Calculated properties

| Crystal | Space group | Case | Method | Remark | Result | experiment |
|---|---|---|---|---|---|---|
| Ti2MoCN2 | P3m1, trigonal | - | r2SCAN meta-GGA | - | formation energy -1.21 eV/atom | - |
| Sn3SiO8 | Immm, orthorhombic | - | r2SCAN meta-GGA | doubtful: it includes the strain energy of another functional's geometry | energy of mixing from SnO2 and SiO2 in the P42/mnm structure 92.63 meV/atom | - |
| Rb2Te | Fm-3m | on the lattice of K2Te | GGA-PBEsol | - | static dielectric constant 5.2 | - |
| LiBC | P63/mmc | -0.5% uniaxial strain along [1-100] | PBEsol on HSE06 bands+SOC | - | electron mobility at 300 K (mean over directions) 445.4 cm²/(V s); electron mobility at 300 K (along the stress) 367.4 cm²/(V s); electron mobility at 300 K (across the stress, on average) 484.4 cm²/(V s); hole mobility at 300 K (mean over directions) 114.5 cm²/(V s); hole mobility at 300 K (along the stress) 126.3 cm²/(V s); hole mobility at 300 K (across the stress, on average) 108.7 cm²/(V s) | - |
| body-centered cubic Li | - | - | GGA-PBEsol | - | phonon-limited resistivity at 300 K 11.1 μΩ cm | resistivity = 8.55 μΩ cm (DC) |
| wurtzite ZnS | - | external pressure of 2.5 GPa | GGA-PBEsol | - | hole mass (harmonic mean over directions) 0.445 m_e; shear modulus (Hill average) 33.37 GPa; Young's modulus (Hill average) 89.06 GPa; elastic constant C11 136.8 GPa; elastic constant C12 71.35 GPa | ZnS (P63mc) at ambient pressure: hole mass = 1.4 m_e (along c, top), shear modulus = 33.3 GPa (single crystal), Young's modulus = 87.3 GPa (single crystal), C11 = 122 GPa (single crystal, ultrasonic), C12 = 59 GPa (single crystal, ultrasonic) |
| In2AlSb3 | Imm2, orthorhombic | - | GGA-PBEsol | - | bulk modulus 46 GPa | - |
| rock-salt MgSe | Fm-3m, cubic | uniaxially strained by -1.5% along [110] | r2SCAN meta-GGA | doubtful | mean electron effective mass 0.30 m_e | - |
| antifluorite Na2S | Fm-3m | - | HSE06@PBE | - | computed smallest direct gap 3.481 eV | - |
| V | Im-3m | - | revPBE | - | density of states within about 0.2 eV of the Fermi level 1.711 states/eV per atom; mean Fermi velocity 4.086 10⁵ m/s | - |
| zinc-blende GaAs | F-43m | -3% biaxial strain in the (001) plane | HSE06@PBE | - | computed smallest direct gap 1.398 eV | unstrained GaAs (F-43m): band gap = 1.42 eV (300 K) |
| SiTaC2 | R-3m | - | PET-MAD-S 1.6 (machine-learned potential) | without LO-TO splitting | highest zone-center phonon frequency 817 cm-1 | - |
| Zr2HfCN2 | P-3m1, trigonal | - | GGA-PBEsol | - | volume 12.0 Å³/atom | - |
| hexagonal NbB2 | - | - | PET-OMat-S (machine-learned potential) | - | bulk modulus 263 GPa | - |
| W3Ni | Pm-3m, cubic | - | DFT-LDA | - | elastic constant C44 167.2 GPa; Poisson's ratio (Hill average) 0.364; longitudinal speed of sound in a polycrystal 4.893 km/s; transverse speed of sound in a polycrystal 2.265 km/s; elastic Debye temperature 314.9 K | - |
| rock-salt TiN | - | uniaxially strained by +0.8% along [111] | GGA-PBEsol | - | resistivity times mean free path, ρλ (in the basal plane) 5.898 10⁻¹⁶ Ω m²; resistivity times mean free path, ρλ (along c) 6.121 10⁻¹⁶ Ω m²; energy relative to the unstrained cell 0.764 meV/atom; uniaxial stress, positive in tension 3.324 GPa | - |
| Tc | Fm-3m, cubic | - | rev-vdW-DF2 | - | volume 14.4 Å³/atom | Tc (P63/mmc): volume = 14.30 Å³/atom (diffraction) |
| Li3Sb | Fm-3m, cubic | - | r2SCAN meta-GGA | - | lattice constant a 6.531 Å; density 3.400 g/cm³; mean distance to the nearest neighbour 2.828 Å; shortest distance from Sb to its first shell of neighbours 2.828 Å; longest distance from Sb to its first shell of neighbours 2.828 Å | a = 6.572 Å (β, BiF3 type), density = 3.29 g/cm³ (β) |
| Ti2Cd | I4/mmm, tetragonal | under biaxial strain of +1.6% in the (001) plane, other dimensions fixed | r2SCAN meta-GGA | - | lowest optical phonon at the zone centre (negative if imaginary) 99.57 cm⁻¹ | - |
| SiGe | P-6m2, hexagonal | -3.6% equibiaxial strain in (10-10) | SevenNet-l3i5 (machine-learned potential) | - | volume 21.0 Å³/atom | - |
| 8H-SiC | P63mc | started as P63mc (form 2) | PET-OMAD-S (machine-learned potential) | - | energy relative to the P63mc (form 1) structure 0.32 meV/atom | - |
| zinc-blende AlP | F-43m, cubic | +1.6% equibiaxial strain in (110) | r2SCAN+D3(BJ) | - | energy relative to the unstrained cell 6.126 meV/atom; mean in-plane stress, positive in tension 3.003 GPa | - |
| hcp Cd | P63/mmc | - | GGA-PBEsol | - | density of states within about 0.2 eV of the Fermi level 0.284 states/eV per atom; mean Fermi velocity 11.84 10⁵ m/s; shear modulus (Hill average) 10.37 GPa; Young's modulus (Hill average) 29.42 GPa; elastic constant C11 84.55 GPa; elastic constant C12 54.81 GPa | shear modulus = 25.1 GPa, Young's modulus = 55 GPa (hcp, average), C11 = 115.8 GPa (single crystal, 298 K), C12 = 39.72 GPa (hcp, single crystal, 300 K, adiabatic) |
| Nb3Ag | Cmmm, orthorhombic | cell parameters taken from Mo3Ag | GGA-PBEsol | - | computed band gap 0.00 eV | unstrained Nb3Ag (phase not stated): band gap = 0 eV (a metal, no gap) |